BaPd$_5$As$_3$(130) (Cmcm, orthorhombic) by RPBE -> adsorption energy of atomic hydrogen at the GGA-RPBE level -0.48 eV, adsorption energy of atomic oxygen at the GGA-RPBE level 0.50 eV, difference in energy of adsorption (H minus O) at the GGA-RPBE level -0.98 eV
Mg$_{24}$ScAl$_{15}$N$_{32}$ (P1, triclinic) by r²SCANh -> ΔE$_f$ -1.15 eV per atom
Sr$_2$Hf$_7$O$_{16}$ (R$\bar{3}$, rhombohedral) by r2SCAN -> shear modulus 98 GPa, Young's modulus E 252 GPa
CoAl$_{15}$Sb$_{12}$As$_4$ (R3m, rhombohedral) by r²SCAN+rVV10 -> largest site-resolved magnetic moment 2.00 μ_B, volume magnetization μ$_{0M}$ 0.03 T, absolute value of the spin polarization at E$_F$ 92 %, energy of the lowest non-ferromagnetic order relative to the ferromagnetic state 48 meV per magnetic atom
Na$_3$Ca$_2$BiO$_6$(103) (Fddd, orthorhombic) by r2SCAN -> surface formation energy 0.76 J m⁻²
GdZnGa (P6$_3$/mmc, hexagonal) by r2SCAN -> shear modulus 55 GPa, Young's modulus E 133 GPa
Al$_7$SbC$_{32}$N$_{16}$H$_{32}$Br$_{24}$ (C2, monoclinic) by HSE06 -> calculated electronic band gap E$_g$ with SOC included 2.51 eV
Y$_{36}$TaW$_5$O$_{72}$ (P$\bar{1}$, triclinic) by HSE06 -> calculated E$_{gap}$ 0.00 eV
chalcopyrite ZnGeP$_2$, elements: metals by r²SCANh -> formation energy E$_f$ of the most favorable swap defect between two different elements 1.12 eV
Ti$_6$VO$_{12}$ (R$\bar{3}$, rhombohedral) by r2SCAN -> ΔE$_f$ -3.16 eV per atom
Ba3Zr2O6 (I4/mmm) by r²SCAN, harmonic -> r2SCAN frequency of the lowest optical mode at Γ (negative values denote imaginary frequencies) 61 cm^-1, frequency of the top phonon branch at Γ at the r2SCAN level, ignoring LO-TO splitting 531 cm^-1, r2SCAN minimum phonon frequency ω$_{min}$ over cell-doubling modes (< 0 if imaginary) 36 cm^-1, r2SCAN imaginary soft-mode frequency (most negative value, 0 if none) 0 cm^-1, phonon cutoff frequency from r2SCAN 719 cm^-1, mean vibrational frequency from the r²SCAN functional 242 cm^-1
Ge$_4$Te$_3$Se (P2/c, monoclinic) by a search for surface states (r²SCAN+rVV10) (remark: may differ on a face or cut of like energy; the crystal distorts in a learned potential; a narrow gap among heavy atoms, without spin-orbit coupling) -> calculated intrusion of empty surface bands into the bulk gap 0.00 eV, calculated energy by which filled surface states extend into the bandgap 0.00 eV, calculated portion of the bandgap spanned by surface states 0.00 eV
Mn$_2$FeWO$_6$ (P1, triclinic) by r²SCAN+U -> calculated smallest direct gap 1.79 eV
Gd2Os (P21/m), (100) surface by r²SCAN+rVV10 -> surface formation energy 1.37 J m⁻²
Ca$_4$RhZn$_3$ (Pmm2, orthorhombic) by r2SCAN -> ΔE$_f$ -0.33 eV per atom
ilmenite-type TlSbO$_3$ by G0W0 from r²SCAN (with r²SCAN's spin-orbit coupling added) -> calculated direct bandgap E$_g$,dir (G0W0 with SOC) 4.34 eV, calculated difference between the direct and fundamental band gaps (G0W0+SOC) 0.27 eV
AgFeV$_2$O$_7$ (P$\bar{1}$, triclinic), neutral Vac$_{O}$ defect, O-rich limit by r²SCAN+U -> energy of formation 2.94 eV
LaCuAl$_3$(100) (I4mm, tetragonal) by r2SCAN -> vacuum work function 3.91 eV
NaCuO (I4/mmm, tetragonal) by HSE06 -> calculated E$_{gap}$ 2.66 eV
GeSeS (P2$_1$/c, monoclinic), Cl$_{S}$ defect by the study of a defect in DD-RSH-CAM (with r²SCAN+rVV10's lattice and size correction) -> E$_C$ − E$_D$ (DD-RSH-CAM) 1.31 eV, defect acceptor ionization energy E$_A$ − E$_V$ from DD-RSH-CAM 2.47 eV, DD-RSH-CAM depth of the defect's deepest level from the nearer band edge 1.31 eV
Mg8Cd8O15Se (P1) by r²SCANh -> ΔE$_f$ -1.93 eV per atom
Li$_5$Ti$_3$O$_8$ (C2, monoclinic) by r2SCAN -> ΔE$_f$ -2.86 eV per atom
CrO$_2$ (Pnma, orthorhombic) by r2SCAN -> mean atomic volume 10.3 Å^3/atom [measured: CrO2 (P42/mnm): volume 9.50 Å³/atom (diffraction)]
GaVO$_2$ (C2/m, monoclinic) by r²SCAN+U -> mean atomic volume 11.5 Å^3/atom
TiPd$_2$Cu (Pmmn, orthorhombic) by r2SCAN -> K$_0$ 182 GPa
SrPtSi(210) (P2$_1$3, cubic) by r2SCAN -> surface formation energy 1.16 J m⁻²
RbMg$_3$Al$_8$ (P3m1, trigonal) by r2SCAN -> net spin moment 0.00 μ_B/atom
Mn$_4$FeGe (Cmmm, orthorhombic) by r2SCAN -> shear modulus 59 GPa, Young's modulus E 148 GPa
La$_2$CuSi$_2$ (C2/m, monoclinic) by r2SCAN -> K$_0$ 67 GPa
Zn$_{15}$Sn$_{16}$BSb$_{32}$ (P$\bar{4}$, tetragonal) by PBEsol -> net spin moment 0.00 μ_B/atom
BaTi4O9 (Pmmn), interstitial Cu by the study of a defect (r²SCAN, against HSE06's band edges) -> mid-gap defect formation energy in the most favourable chemical-potential limit 0.35 eV, formation energy of interstitial Cu at mid-gap, referenced to elemental Cu 0.35 eV
Fe$_7$Al$_{12}$ (P$\bar{1}$, triclinic) by PBEsol -> K$_0$ 137 GPa